| compound | space group | system | functional | remark | result | lab value |
|---|---|---|---|---|---|---|
| Pd₃In₇ | Im3̄m, cubic | - | r2SCAN meta-GGA | - | theoretical VBM–CBM gap 0.00 eV | - |
| WCu₇ | Fm3̄m, cubic | - | optB88-vdW | - | average volume per atom 12.5 Å3/atom | - |
| C₁₀HgMn₂O₁₀ | P1̄, triclinic | under biaxial strain of +1.5% in the (010) plane | r2SCAN+rVV10 | - | wavenumber of the lowest-lying optical phonon at the Brillouin zone centre (negative if imaginary) 48.22 1/cm | - |
| ZrCoNi₆ | P4/mmm, tetragonal | - | r2SCAN+rVV10 | - | theoretical VBM–CBM gap 0.00 eV | - |
| NaSrPbNbO₆ | F4̄3m, cubic | - | mBJ | doubtful | directionally averaged hole effective mass (harmonic mean) 1.820 mₑ | - |
| Sr2ScTaO6 | P4/mmm | - | BLYP | - | theoretical VBM–CBM gap 1.45 eV | - |
| NaCl-type indium monophosphide | - | under biaxial strain of -1% in the (001) plane | HSE06 hybrid DFT | - | theoretical VBM–CBM gap 0.00 eV | unstrained InP (zincblende, F-43m): band gap 1.34 eV (300 K, direct) |
| ilmenite cadmium metatitanate | - | - | MACE-MPA-0 (machine-learned potential) | - | average volume per atom 12.2 Å3/atom | volume 11.85 Å³/atom (diffraction) |
| RuNi₇Ge₄ | P3̄m1, trigonal | - | r2SCAN meta-GGA | - | ρ_calc 9.424 g/cm^3; average nearest-neighbor distance 2.377 Å; length of lattice vector a 3.988 Å; lattice constant c 10.27 Å; mean distance between the ruthenium site and the 14 closest atoms 2.671 Å | - |
| ordered Cs₀.₅Na₁.₅S | P4̄m2, tetragonal | - | DFT (PBEsol) | - | wavenumber of the lowest-lying optical phonon at the Brillouin zone centre (negative if imaginary) -26.99 1/cm | - |
| SrIr₂P₂ | I4/mmm, tetragonal | +3% [110] uniaxial strain | PET-MAD-S 1.6 (machine-learned potential) | - | ΔE vs. the undeformed cell 10.44 meV per atom; σ (uniaxial, tension positive) 5.373 GPa | - |
| PtRuCu₂Al₆ | P3m1, trigonal | - | MACE-MPA-0 (machine-learned potential) | - | formation energy per atom -0.53 eV per atom | - |
| Ti₂AlCN₂ | I4mm, tetragonal | at a pressure of 8 GPa | r2SCAN meta-GGA | - | DOS within ~0.4 eV of EF 0.230 states/eV per atom | - |
| Fe₃Pd₃Mn₂ | Pmmm, orthorhombic | - | DFT (PBEsol) | not the ground state | net magnetic moment μ 2.04 Bohr magnetons per atom | - |
| InGa3P2Sb2 | Cmm2 | +1.5% uniaxial strain along [100] | DFT (PBEsol) | - | ΔE vs. the undeformed cell 1.425 meV per atom; σ (uniaxial, tension positive) 1.257 GPa | - |
| ordered Cd₀.₂Zn₀.₈Se₀.₆Te₀.₄ | Cm, monoclinic | - | r2SCAN meta-GGA | - | mean distance between the zinc site and the 4 closest atoms 2.530 Å | - |
| MnCo₂In₃ | P4/mmm, tetragonal | - | MACE-MPA-0 (machine-learned potential) | without LO-TO splitting | top zone-centre optical mode 173 1/cm | - |
| MnRh2Ga4 | P4/mmm | - | SevenNet-l3i5 (machine-learned potential) | - | average volume per atom 15.2 Å3/atom | - |
| Sc4CoZnAlGa | R3m | - | MVS | - | DOS within ~0.2 eV of EF 0.375 states/eV per atom; spin polarization around the Fermi energy 4.88 %; largest atomic spin magnetic moment 1.765 μB | - |
| Na₂FeRuO₆ | R3̄, rhombohedral | - | DFT (PBEsol) | - | DOS within ~0.2 eV of EF 0.578 states/eV per atom; spin polarization around the Fermi energy -4.69 %; largest atomic spin magnetic moment 2.185 μB | - |
| spinel zinc gallium oxide | - | under biaxial strain of +1.5% in the (001) plane | DFT (PBEsol) | doubtful | directionally averaged hole effective mass (harmonic mean) 1.638 mₑ | - |
| Hf4Pt3Ag | Pm | - | rMS-RPBEl | - | DOS within ~0.2 eV of EF 0.531 states/eV per atom | - |
| Sc₄ZrZn₅ | P4/mmm, tetragonal | - | PET-OMAD-S (machine-learned potential) | - | bulk modulus 81 GPa | - |
| delafossite ScCuO₂ | R3̄m, rhombohedral | under biaxial strain of +3% in the (112̄0) plane | r2SCAN meta-GGA | - | ΔE vs. the undeformed cell 22.87 meV per atom; mean biaxial stress (tension positive) 9.470 GPa | - |